First-principles data

crystal  space group  system  theory  theoretical lowest direct bandgap [eV]  expt.
tetragonal KAlTe2  No. 140  biaxially strained by +2% in the (001) plane  GW (G0W0@PBE)  2.899  -
Zr3N2O3  Cmcm  -  PBE0@PBE  5.157  -
cubic AlN  No. 216  -  HSE06  5.499  AlN (F-43m): smallest direct gap 5.93 eV (film, spectroscopic ellipsometry)
B1 MgO  -  -1.6% uniaxial strain parallel to [111]  LDA  5.042  unstrained MgO (rock salt, Fm-3m): band gap 7.7 eV
rhombohedral Ba2LaTaO6  No. 148  -  GW (G0W0@PBE)  5.083  -
β-quartz SiO2  -  biaxially strained by -2% in the (10-10) plane  PBE+D3(BJ)  5.975  unstrained SiO2 (P42/mnm): optical gap 8.75 eV (single crystal, 290 K, optical absorption threshold)
monoclinic AlGa7PAs7  No. 8  -  PBE+D4  0.619  -
orthorhombic HfTi3O8  No. 47  +0.8% uniaxial strain parallel to [010]  PBE  1.812  -
rhombohedral Sc2GaAlSe6  No. 146  -  HSE06  2.155  -
rhombohedral AlGaO3  No. 161  -0.5% uniaxial strain parallel to [0001]  HSE06@PBE  5.782  AlGaO3 (alloy, R-3c): band gap 6.45 eV (film, XPS energy-loss onset)
AlB3N2As2  Pmm2  at 2 GPa  HSE06@PBE  1.655  -
SnPtSe4  -  sheet, +1.2% uniaxial strain in its plane, at right angles to a shortest lattice vector  r2SCAN  1.450  -
cubic perovskite SrTiO3  -  biaxially strained by +1.5% in the (001) plane  r²SCAN+D3(BJ)  2.572  unstrained SrTiO3 (cubic perovskite, Pm-3m): smallest direct gap 3.75 eV
monoclinic InAlO3  No. 8  +1.6% equibiaxial strain in (010), other strain components zero  HSE06@PBE  3.540  -
tetragonal CdZnS2  No. 115  -  GW (G0W0@PBEsol)  2.356  -
orthorhombic CdP2  No. 33  -  HSE06@PBE  2.386  CdP2 (P43212): band gap 2.02 eV (single crystal, 293 K)
rhombohedral MgGeSSe  No. 160  -  GW (G0W0@PBE)  1.613  -
trigonal GaAl2As3  No. 156  -  GW (G0W0@PBE)  1.947  -
orthorhombic Ta2O5  No. 65  -  HSE03  4.001  Ta2O5 (Amm2): band gap 4.0 eV (powder, diffuse reflectance)
trigonal GeSi5C6  No. 156  -  PBE0@PBE  4.777  -
Cd2SSe  P-4m2  -1.5% biaxial strain in the (110) plane  PBE  0.679  -
NaBiTe2  I41/amd  -  HSE06  0.781  -
AlSe  -  sheet, on the lattice of GaSe  PBE0@PBE  4.065  -
cubic ZrNF  No. 216  -1% uniaxial strain parallel to [001]  GLLB-SC  6.221  -
trigonal Sc2Ge2Te5  No. 164  +1% uniaxial strain parallel to [1-100]  PBEsol0  1.656  -
trigonal InGa3Se2S2  No. 156  pressurized to 6 GPa  GW (G0W0@PBE)  2.164  -
monoclinic InGaAlP3  No. 8  +1.5% equibiaxial strain in (100), other strain components zero  HSE06@PBE  2.036  -
CuCl  -  sheet  HSE06  3.301  -
hexagonal InBN2  No. 189  -  LDA  1.108  -
sinoite (Si2N2O)  -  uniaxially strained by +2% along [100], zero transverse strain  HSE06@PBE  6.160  -
wurtzite SiC  -  from an initial WZ structure  PBEsol  3.848  SiC (3C, F-43m): smallest direct gap 6.0 eV (298 K)
orthorhombic Ge2SSe  No. 31  biaxially strained by +1.6% in the (010) plane  GW (G0W0@PBE)  1.530  unstrained Ge2SSe (alloy, Pnma): smallest direct gap 1.38 eV (polarised absorption and photoreflectance)